Simulation summary

Within GGA-PBEsol, zinc metagermanate [R-3, rhombohedral] (in the ZnSnO3 lattice) (remark: doubtful) is found to have a static permittivity of 59.
titanium orthosilicate [P6_3mc, hexagonal] was studied in rigid-ion Morse (force field), where its volume equals 20 Å³ per atom.
sodium cesium niobium oxide (Na2CsNbO4) [I-42m, tetragonal] was studied in GAM, where its energy of formation equals -2.0 eV per atom.
Within GGA-PBEsol, CuGaC4N4 [P-43m, cubic] (+1.5% [111] uniaxial strain, lateral dimensions fixed) is found to have a static permittivity of 3.
nickel metaphosphate [C2/m, monoclinic] was studied in HSE06, where its net moment equals 0.2 μB per atom.
In the lab, unstrained HfO2 (monoclinic, P21/c) shows a smallest direct gap of 5.61 eV (powder, 300 K, diffuse reflectance). Within evGW0@PBEsol, monoclinic hafnium oxide [P2_1/c, monoclinic] (+3% [001] uniaxial strain, lateral dimensions fixed) is found to have a calculated smallest direct gap of 6.120 eV.
the Ta-W-Mo compound Ta2W3Mo [Amm2, orthorhombic] was studied in r²SCAN, where its mean distance from Ta to its 8 nearest neighbours equals 2.792 Å.
Within r²SCAN, HgAlPSe [R3m, rhombohedral] is found to have a volume of 24 Å³ per atom.
scandium tin selenide (Sc2SnSe) [R-3m, rhombohedral] was studied in HSE06, where its calculated band gap equals 0.0 eV.
Within HSE06, K2AgIrCl6 [P-3m1] (remark: without LO-TO splitting) is found to have a top optical phonon of 323 cm⁻¹.
Pt2SSe3 [Cm] (at 4 GPa) was studied in MS-PBEl, where its density of states within about 0.2 eV of the Fermi level equals 0.177 states/eV per atom.
Within Tersoff (force field), Ge5Si3 [Pm] (+1.2% biaxial strain in the (001) plane) is found to have a volume of 22 Å³ per atom.
Within r2SCAN+rVV10, ZrHf2S2Se4 [P-3m1] is found to have an energy of formation of -1.7 eV per atom.
Within HSE06, strontium tungsten oxide (Sr2WO5) [C2/c, monoclinic] (under biaxial strain of -1.2% in the (001) plane) is found to have a lattice constant a of 11.24 Å, a lattice constant b of 5.633 Å, a lattice constant c of 7.726 Å, a density of 6.311 g/cm³, a mean distance to the nearest neighbour of 2.037 Å and a shortest distance from W to its first shell of neighbours of 1.879 Å.
Within rev-vdW-DF2, LuSeF [P4/nmm] is found to have a volume of 17 Å³ per atom.
cesium bismuth sulfide (CsBiS2) [R3m, rhombohedral] was studied in PET-OMat-S (machine-learned potential), where its energy of formation equals -0.8 eV per atom.